{"formula": "monoclinic cuprous chromite", "sg": "C2/m", "case": "ε_biax = +1% in the (001) plane", "xc": "PBEsol+U", "magnetization M [μ_B/atom]": 0.00}
{"formula": "trigonal NbVN2", "sg": "P3m1", "xc": "DFT-PBE", "average volume per atom [Å³ per atom]": 12.0}
{"formula": "rhombohedral ordered PdSn0.75Si0.25", "sg": "R3", "xc": "PET-MAD-S 1.6 (machine-learned potential)", "E_f [eV/atom]": -0.35}
{"formula": "La2AuCoSb4", "sg": "P-4m2", "case": "-0.75% biaxial strain in the (001) plane", "xc": "DFT (LDA)", "average volume per atom [Å³ per atom]": 23.9}
{"formula": "orthorhombic LaPdFeGe2", "sg": "F222", "case": "ε_biax = -2.4% in the (001) plane", "xc": "DFT-PBEsol", "density of electronic states g(E) within roughly 0.4 eV on either side of the Fermi level [states/eV per atom]": 0.784, "maximum atom-resolved spin moment [μB]": 2.051, "strain energy [meV atom⁻¹]": 10.38, "average of the two in-plane principal stresses (tension taken as positive) [GPa]": -3.633}
{"formula": "tetragonal Na6O2ClI", "sg": "P4/mmm", "xc": "HSE06@PBE", "calculated smallest valence-to-conduction band gap at the same k-point [eV]": 3.467}
{"formula": "hexagonal indium monosulfide", "sg": "P63/mmc", "case": "starting from the NiAs-type structure", "xc": "hybrid DFT (HSE06)", "calculated band gap [eV]": 0.00, "lab value": "InS (Pnnm): band gap = 1.9 eV (single crystal, 300 K, optical measurements)"}
{"formula": "trigonal ordered In0.5Ga0.5N", "sg": "P3m1", "case": "ε_biax = +1% in the (0001) plane", "xc": "GFN1-xTB (tight binding)", "average volume per atom [Å³ per atom]": 15.2}
{"formula": "Li3FeN2", "sg": "Ibam", "case": "+1.2% uniaxial strain along [010]", "xc": "DFT-PBEsol", "density of electronic states g(E) within roughly 0.4 eV on either side of the Fermi level [states/eV per atom]": 0.368, "spin polarisation in the vicinity of the Fermi level [%]": -33.19, "maximum atom-resolved spin moment [μB]": 0.655, "strain energy [meV atom⁻¹]": 0.692, "uniaxial tensile stress (negative in compression) [GPa]": 2.820}
{"formula": "orthorhombic MnZnTiO4", "sg": "Imma", "case": "uniaxial strain ∥ [001]: +1.5%", "xc": "DFT-PBE", "lattice parameter along the a axis [Å]": 5.979, "lattice parameter b [Å]": 5.977, "lattice constant c [Å]": 8.951, "ρ [g/cm3]": 4.821, "mean nearest-neighbour distance [Å]": 2.015, "shortest O nearest-neighbour distance [Å]": 1.998}
{"formula": "SiGe", "sg": "P-3m1", "xc": "DFT-PBEsol", "lattice parameter along the a axis [Å]": 3.904, "lattice constant c [Å]": 6.450, "ρ [g/cm3]": 3.929, "mean nearest-neighbour distance [Å]": 2.393}
{"formula": "Mg4ZnO5", "sg": "I4/m", "xc": "DFT (r2SCAN)", "average volume per atom [Å³ per atom]": 9.4}
{"formula": "rhombohedral MgSnP2", "sg": "R3m", "xc": "LDA+SOC", "average volume per atom [Å³ per atom]": 24.4}
{"formula": "Pb2ZrTiO6", "sg": "P4mm", "xc": "DFT-PBEsol", "direction-averaged hole mass m_h (harmonic mean) [m0]": 0.521}
{"formula": "rhombohedral Li4NbZn3O8", "sg": "R-3m", "xc": "DFT-PBEsol", "remark": "doubtful", "density of electronic states g(E) within roughly 0.4 eV on either side of the Fermi level [states/eV per atom]": 0.298}
{"formula": "tetragonal Th2AlH4", "sg": "I4/mcm", "xc": "MACE-MPA-0 (machine-learned potential)", "average volume per atom [Å³ per atom]": 13.5}